Simulation summary

Calculations on TlNbO4 (Cmmm, orthorhombic) with HSE yield a calculated bandgap energy of 2.72 eV.
Calculations on AgLi2CuS2 (P-6m2, hexagonal) with HSEsol yield a calculated bandgap energy of 1.30 eV.
With GGA-PBEsol, we obtain for MgSiAs2 (magnesium silicon arsenide) (R-3m, rhombohedral) (biaxial ε_∥ = +3%, (0001) plane) a calculated bandgap energy of 0.00 eV. Experimentally, unstrained MgSiAs2 (I-42d) has a band gap of 1.83 eV.
Calculations on YScIn2N4 (Cm) (+4.5% shear strain between [001] and [010]) with HSE yield a calculated bandgap energy of 2.10 eV.
Calculations on Co3Fe (R-3m, rhombohedral) with revTPSS yield a calculated bandgap energy of 0.00 eV.
Calculations on SnP (P-3m1) with GGA-PBEsol yield a calculated bandgap energy of 0.00 eV.
Calculations on SrAs2O6 (P-31m) with GW (G0W0@PBE) yield a calculated bandgap energy of 5.43 eV.
Calculations on TiSn2S3Se3 (P3m1, trigonal) (under biaxial strain of +2.4% in the (0001) plane, other dimensions fixed) with PBE+D3(BJ) yield a calculated bandgap energy of 0.31 eV.